First-principles data

hexagonal WC (space group P-6m2) (+1.6% uniaxial strain along [0001]) was studied in optPBE-vdW, where its V/N equals 10.8 Å^3/atom. In the lab, unstrained WC (P-6m2) shows a volume of 10.38 Å³/atom (diffraction). Cd4HgSSeTe3 (space group Cm, No. 8) was studied in vdW-DF-cx, where its V/N equals 30.9 Å^3/atom.